DFT results

Calculations on Mn3Zn2O8 (C2/m, No. 12) with CHGNet 0.3.0 (machine-learned potential) yield a volume of 10.8 Å³ per atom.
Calculations on PbBrI (F-43m, No. 216) (pressure: 4 GPa) with PET-OMAD-S+D3(BJ) (machine-learned potential) yield a volume of 31.3 Å³ per atom.
With PET-OMAD-S (machine-learned potential), we obtain for Hg6Sn2Se7Te (Pm) a volume of 24.2 Å³ per atom.
With r²SCAN, we obtain for ordered Mg0.5Zn0.5O (P4/mmm, No. 123) a volume of 9.5 Å³ per atom.
Calculations on L12 TiPt3 (Pm-3m) with WC yield a volume of 14.9 Å³ per atom. Experiment gives it a volume of 14.80 Å³/atom (diffraction).
Calculations on RuNbO4 (Cmmm) with PBE yield a volume of 11.5 Å³ per atom.
Calculations on Ru3Co2Ga5 (R-3m) (+1.5% biaxial strain in the (0001) plane) with PBE yield a volume of 13.4 Å³ per atom.
With PBE, we obtain for HfMn2BaO6 (R3, No. 146) a volume of 12.8 Å³ per atom.
Calculations on ordered Sn0.125Si0.375Ge0.5 (P-4m2, No. 115) (-1.6% axial strain in the [001] direction) with PET-MAD-S 1.6 (machine-learned potential) yield a volume of 23.0 Å³ per atom.
With PET-MAD-S 1.6+D3(BJ) (machine-learned potential), we obtain for ordered Bi2S1.5Te1.5 (R3m, No. 160) a volume of 30.0 Å³ per atom.
With MACE-MPA-0 (machine-learned potential), we obtain for AlCuO2 (P3m1, No. 156) a volume of 11.7 Å³ per atom. In experiments on AlCuO2 (R-3m), the volume is 10.04 Å³/atom (diffraction).
Calculations on Ni3Cr2B6 (Amm2, No. 38) with PBE yield a volume of 8.0 Å³ per atom.
With SevenNet-l3i5+D3(BJ) (machine-learned potential), we obtain for W2SSe2Te (P3m1) (P3m1 order with 22% unlike pairs) a volume of 20.3 Å³ per atom.
With PBEsol, we obtain for InTaScC (P-6m2, No. 187) a volume of 16.3 Å³ per atom.
Calculations on NiW2 (Fm-3m, No. 225) with EAM (force field) yield a volume of 16.9 Å³ per atom.
With PBEsol, we obtain for Ga2CO (P3m1) (at 10 GPa) a volume of 11.8 Å³ per atom.
With r2SCAN+D3(BJ), we obtain for BrF3 (Cmc21) (+3% uniaxial strain along [001]) (remark: doubtful) a volume of 15.1 Å³ per atom. In experiments on unstrained BrF3 (Cmc21), the volume is 16.07 Å³/atom (diffraction).
Calculations on ordered Ga0.75Al0.25As (Amm2, No. 38) (pressure: 8 GPa) with RPBE+D3 yield a volume of 21.2 Å³ per atom.
Calculations on SnCsF3 (Pm-3m, No. 221) with PET-OMat-S (machine-learned potential) yield a volume of 22.2 Å³ per atom. Experimentally, SnCsF3 (P21/c) has a volume of 22.72 Å³/atom (296 K, diffraction).
Calculations on Nb2LiNaO6 (R3, No. 146) with WC yield a volume of 11.4 Å³ per atom.
With r²SCAN, we obtain for ZrTiCa2O6 (P4/mmm, No. 123) a volume of 12.7 Å³ per atom.
Calculations on AlYSc2Sb4 (Pmmm, No. 47) (pressure: 5 GPa) with MACE-MPA-0 (machine-learned potential) yield a volume of 24.5 Å³ per atom.
Calculations on AlInMgO4 (Imma, No. 74) (+1% axial strain in the [001] direction) with PBEsol yield a volume of 11.2 Å³ per atom.
With PET-OMat-S (machine-learned potential), we obtain for ordered Hg0.5Zn0.5Te (P3m1, No. 156) (+1% axial strain in the [0001] direction) a volume of 33.3 Å³ per atom.
With MACE-MPA-0+D3(BJ) (machine-learned potential), we obtain for ordered Ga1.5Al0.5O3 (Cm, No. 8) (-1.5% isotropic strain within the (010) plane) a volume of 10.1 Å³ per atom.
With PBEsol, we obtain for Ti2PdCoCa6O12 (R32, No. 155) (remark: doubtful: a missing or small moment may come from starting with too little spin, or none) a volume of 11.9 Å³ per atom.
With MACE-MPA-0+D3(BJ) (machine-learned potential), we obtain for SnCaO3 (R3m, No. 160) a volume of 13.5 Å³ per atom. Experiment gives SnCaO3 (Pm-3m) a volume of 10.97 Å³/atom (diffraction).
With PET-OMat-S (machine-learned potential), we obtain for MoNbN2 (P-6m2) (+1.6% uniaxial strain along [0001]) a volume of 10.5 Å³ per atom.
Calculations on ordered CdS0.875Se0.125 (P3m1, No. 156) with LDA yield a volume of 24.4 Å³ per atom.
Calculations on HfTi2Nb3N6 (C2/m) (+2% uniaxial strain along [001]) with PBEsol yield a volume of 10.4 Å³ per atom.
With PET-OMat-S (machine-learned potential), we obtain for ordered Ga0.75In0.25Sb (R3m, No. 160) a volume of 31.7 Å³ per atom.
Calculations on BaAl2 (Fd-3m) with PBEsol yield a volume of 24.6 Å³ per atom.